| compound | space group | case | method | remark | result | experiment |
|---|---|---|---|---|---|---|
| AgCu2Sn | #156 | - | MACE-MPA-0 (machine-learned potential) | - | lowest optical phonon at the zone centre (negative if imaginary) 46.53 cm⁻¹ | - |
| Zr2WSiO8 | #160 | +2.25% uniaxial strain along [0001] | r²SCAN | - | energy relative to the unstrained cell 2.765 meV/atom; uniaxial stress, positive in tension 1.621 GPa | - |
| cubic barium fluoride | - | - | LDA | - | volume 19 Å³ per atom | volume 19.86 Å³/atom (diffraction) |
| Ga6InN7 | #166 | - | PET-OMat-S (machine-learned potential) | - | elastic constant C44 107.2 GPa; Poisson's ratio (Hill average) 0.240; longitudinal speed of sound in a polycrystal 6.909 km/s; transverse speed of sound in a polycrystal 4.040 km/s; elastic Debye temperature 614.2 K | - |
| Cd3MgSn2O8 | Pm | - | PBEsol | - | volume 12 Å³ per atom | - |
| IrSn2 | Fm-3m | at 3 GPa | r²SCAN | - | lowest optical phonon at the zone centre (negative if imaginary) 152.5 cm⁻¹ | - |
| Cs4TlNbBr12 | #166 | - | SevenNet-l3i5 (machine-learned potential) | - | shear modulus (Hill average) 3.18 GPa; Young's modulus (Hill average) 8.32 GPa; elastic constant C11 11.44 GPa; elastic constant C12 4.77 GPa; elastic constant C13 4.86 GPa; elastic constant C33 13.46 GPa | - |
| Y2GaScAs4 | #156 | at 3 GPa | B3PW91 | doubtful: the step to a band edge, which was taken from another method's bands, may not hold here | computed band gap 0.8 eV | - |
| BAlAsSb | #156 | - | PBEsol | - | mean electron effective mass 0.25 electron masses | - |
| Sn4BNS2 | #164 | - | PBEsol | doubtful: the result may have an error that comes from the set-up or the analysis | mean distance from the Sn site to its first shell of neighbours 2.610 Å | - |
| Bi2TaSbO8 | #8 | - | PBEsol | - | shortest distance from O to its first shell of neighbours 1.889 Å; longest distance from O to its first shell of neighbours 2.402 Å | - |
| Pb3ZrTi2O9 | #99 | +2.4% uniaxial strain along [001] | PBE0 | - | computed smallest direct gap 4.582 eV | - |